{"formula": "PtNiTe2", "sg": "R3m", "case": "-0.5% (0001) biaxial strain", "xc": "PBE+D3(BJ)", "DOS within ~0.2 eV of EF [states/eV per atom]": 0.511, "avg. Fermi velocity vF [10⁵ m/s]": 7.110, "strain energy [meV/atom]": 0.414, "mean in-plane stress (negative in compression) [GPa]": -0.703}
{"formula": "ZnI2", "case": "two-dimensional (2D) nanosheet", "xc": "DFT-PBEsol", "ionisation energy [eV]": 5.98}
{"formula": "YAl3N4", "sg": "P3m1", "xc": "DFT-PBEsol", "calculated Eg [eV]": 2.29}
{"formula": "NdCoO3", "sg": "Pm-3m", "xc": "PET-OMat-S (machine-learned potential)", "average volume per atom [Å3/atom]": 10.9, "experiment": "volume = 10.72 Å³/atom (diffraction)"}
{"formula": "Fe2CuNi5", "sg": "Pmmm", "case": "+0.5% biaxial strain in the (001) plane", "xc": "MACE-MPA-0 (machine-learned potential)", "average volume per atom [Å3/atom]": 11.4}
{"formula": "PtCo2Al6", "sg": "P4/mmm", "xc": "EAM (force field)", "average volume per atom [Å3/atom]": 17.1}
{"formula": "Pb2HfTiO6", "sg": "P4mm", "xc": "DFT (LDA)", "ρ [g/cm³]": 9.527, "⟨dNN⟩ [angstrom]": 2.058, "a [angstrom]": 3.967, "c [angstrom]": 8.162}
{"formula": "Ge3Si5", "sg": "Cmm2", "xc": "GW (G0W0 from PBEsol)", "calculated Eg [eV]": 0.74}
{"formula": "InBAsP", "sg": "Pmm2", "xc": "DFT-PBEsol", "min. optical phonon freq. at Γ (imag. as negative) [cm⁻¹]": 89.47}
{"formula": "In2Ge2O7", "sg": "Fd-3m", "case": "+1% biaxial (110) strain at constant perpendicular cell length", "xc": "MACE-MPA-0 (machine-learned potential)", "strain energy [meV/atom]": 2.808, "mean in-plane stress (negative in compression) [GPa]": 4.022}
{"formula": "LaLuO3", "sg": "P3m1", "case": "-1.2% biaxial strain in the (0001) plane", "xc": "DFT-PBE", "strain energy [meV/atom]": 3.729, "mean in-plane stress (negative in compression) [GPa]": -3.288}
{"formula": "GaAlP2", "sg": "R3m", "xc": "DFT-PBE", "average volume per atom [Å3/atom]": 20.9}
{"formula": "Zn2STe", "sg": "P3m1", "case": "shear strain of +2.25% between the [1-100] and [11-20] directions", "xc": "DFT-PBE", "calculated minimum vertical band gap [eV]": 0.303}
{"formula": "HfSnS2Se2", "case": "two-dimensional (2D) nanosheet, uniaxial strain εyy = -2%, y in-plane and ⊥ shortest lattice vector", "xc": "DFT-r2SCAN", "in-plane lateral strain [%]": 0.474}
{"formula": "ZrNbN2", "sg": "P4/mmm", "xc": "PET-MAD-S 1.6 (machine-learned potential)", "formation energy from the elements [eV atom⁻¹]": -1.52}
{"formula": "Sb2Hf2O7", "sg": "Fd-3m", "xc": "SevenNet-0 (machine-learned potential)", "average volume per atom [Å3/atom]": 13.6}
{"formula": "Cu2O", "sg": "Pn-3m", "xc": "DFT-r2SCAN", "effective mass of electrons [m_0]": 0.92, "experiment": "electron mass = 0.98 m_e"}
{"formula": "GeZrO4", "sg": "P-4m2", "xc": "PBE+U", "remark": "without LO-TO splitting", "highest optical phonon frequency at Γ [cm⁻¹]": 675, "experiment": "GeZrO4 (I41/a): highest zone-centre phonon = 802 cm⁻¹ (powder, Raman spectroscopy)"}
{"formula": "Li2NbSbO6", "sg": "R3", "case": "R3 ordering, 100% unlike pairs", "xc": "DFT (LDA)", "energy measured from that of the R3 ordering with an unlike-pair fraction of 46% [meV/atom]": -80.04}
{"formula": "LuNi2B2C", "sg": "I4/mmm", "case": "uniaxial strain ∥ [110]: +0.75%", "xc": "DFT-PBEsol", "mean strain normal to the load axis [%]": -0.185}
{"formula": "HfTi5N6", "sg": "P-31m", "xc": "DFT-PBEsol", "calculated Eg [eV]": 0.00}
{"formula": "Al3InN4", "sg": "Cm", "case": "uniaxial strain ∥ [010]: +0.75%", "xc": "DFT-PBEsol", "strain energy [meV/atom]": 0.500, "uniaxial normal stress (compression negative) [GPa]": 1.923}
{"formula": "SnAs2S2Te2", "sg": "I-4m2", "xc": "DFT-PBE", "average volume per atom [Å3/atom]": 25.7}
{"formula": "Ge3N4", "sg": "I-43d", "case": "-1.5% (111) biaxial strain", "xc": "PBE0@PBE", "calculated Eg [eV]": 4.28}